Simulation summary

crystal	symmetry	case	experimental value	method	remark	result
TaMoSe4	Cm	-	-	GGA-PBEsol	doubtful: it includes the strain energy of another functional's geometry	ΔHf -0.77 eV/atom
LaCoO3	R-3c	neutral Li interstitial, 40-atom cell	-	r2SCAN+rVV10	doubtful: the moment doesn't fit the electron count, so bands are partly filled on this k-mesh	total spin magnetic moment of the cell 13.99 μB; maximum local spin moment 2.822 μB
In2S3	Imm2	-	In2S3 (R-3c): volume 21.83 Å³/atom (diffraction)	GGA-PBEsol	-	atomic volume 25.7 Å³/atom
Ca8Pt5Au	I-4	neutral Ca vacancy (site 1 of 2), 28-atom cell, from the pure elements	-	optPBE-vdW	doubtful: it includes the strain energy of another functional's geometry	defect formation energy 2.05 eV
Rb2NbO3F (100) surface	I4mm	4.0 Å film	-	r2SCAN+D3(BJ)	-	calculated smallest direct gap 4.602 eV
PdNiGa	P4/nmm	Al-on-Ga substitution, 1 in 8	-	r²SCAN	-	density of electronic states g(E) within roughly 0.4 eV on either side of the Fermi level 0.587 states/eV per atom
MgCrGaS4	Imma	Sb-on-S substitution (next to 1 Cr, 2 Ga and 1 Mg), 1 in 16	-	N12	doubtful: it includes the strain energy of another functional's geometry	substitution energy E_sub 2.78 eV
MnPtCu2	I-4m2	Zn-on-Cu substitution (site 1 of 2), 1 in 16	-	r²SCAN	-	unit-cell parameter a 3.797 Å; c lattice constant 7.350 Å; average bond length at the dopant site (12 nearest neighbors) 2.672 Å; ΔV_atom/V_atom 0.538 %
Y2Cu2Ga	Cmmm	-	-	vdW-DF	doubtful: it includes the strain energy of another functional's geometry	ΔHf -0.40 eV/atom
WRh2Co	Ama2	neutral W vacancy, 32-atom cell	-	GGA-PBEsol	-	density of electronic states g(E) within roughly 0.4 eV on either side of the Fermi level 0.934 states/eV per atom; spin polarisation in the vicinity of the Fermi level -2.62 %; total spin magnetic moment of the cell 1.745 μB; maximum local spin moment 0.494 μB
Ag5Cu4	P-3m1	-	-	GAM	-	density of electronic states g(E) within roughly 0.2 eV on either side of the Fermi level 0.268 states/eV per atom
K2Pt	Fm-3m	Sr-on-K substitution, 1 in 16	-	PET-MAD-S 1.6 (machine-learned potential)	-	substitution energy E_sub -1.15 eV